DFT results

We ran DFT-r2SCAN on a P-for-C substitution (site 1 of 3) in Ge2Si3C3Sn2 (space group P3m1) (1 out of 9) and found that its D(E) averaged from about 0.4 eV below to about 0.4 eV above E_F is 0.109 states/eV per atom.
When Hf2ZrTiO8 (space group I-42m) is calculated with DFT-HSE06, the calculated band gap is 4.97 eV.
When a neutral Sn-on-Bi antisite (site 2 of 4) in a sheet of ordered Sn0.5Ge0.5Bi2Se2Te2 (simulation box of 28 atoms) is calculated with PBE+D3(BJ) (remark: doubtful), the E_vac − E_F is 5.09 eV.
We ran HSE06@PBE on the neutral O vacancy (2-fold site) in InAlO3 (space group R32) (simulation box of 40 atoms) and found that its calculated maximum gap around the Fermi energy is 2.235 eV and its calculated HOMO-LUMO energy gap ΔE_HL is 2.235 eV.
When Li6VBr7Cl (space group I4mm) is calculated with PET-OMat-S (machine-learned potential), the formation energy is -1.56 eV per atom.
When ScTaC2 (11-20) (space group R-3m) (slab thickness = 9.5 Å) is calculated with DFT-PBE, the D(E) averaged from about 0.2 eV below to about 0.2 eV above E_F is 0.278 states/eV per atom.
We ran DFT-PBEsol on a sheet of H2CdO2 (space group P-3m1) (3 layers) and found that its electron affinity is 2.53 eV.
When Ca2Ge (space group Fm-3m) is calculated with DFT-r2SCAN, the lattice constant a is 7.172 angstrom.
We ran DFT-HSE06 on HfGeO4 (space group Cmmm) and found that its calculated band gap is 3.38 eV.
When the (11-20) surface of AuNiPdSn (space group P3m1) (6.0 Å film) is calculated with DFT-PBEsol, the E_surf is 1.14 J m⁻².
When Sn2GeSe6 (space group C2/m) is calculated with revTPSS (remark: doubtful: it includes the strain energy of another functional's geometry), the formation energy is -0.34 eV per atom.
When a (110) film of InN (about 11 Å thick, with Ga for the outermost In) is calculated with DFT-PBE, the electron affinity is 5.09 eV.
We ran PBE0@PBE on ordered Ga0.5Al0.5N (space group P3m1) and found that its calculated maximum gap around the Fermi energy is 4.588 eV and its calculated HOMO-LUMO energy gap ΔE_HL is 4.588 eV.
When a (010)-oriented film of lanthanum borate (about 8 Å thick, with sulfur in place of the outermost oxygen) is calculated with DFT-r2SCAN, the ionization potential is 5.56 eV.
When a W-for-Ti substitution in C49-titanium disilicide (25% W-doped) is calculated with DFT-PBEsol, the D(E) averaged from about 0.4 eV below to about 0.4 eV above E_F is 0.400 states/eV per atom.
When yttrium niobate (space group P2_1) is calculated with DFT-PBE, the V/N is 12.4 Å³ per atom. In the lab, YNbO4 (C2/c) shows a volume of 12.22 Å³/atom (diffraction).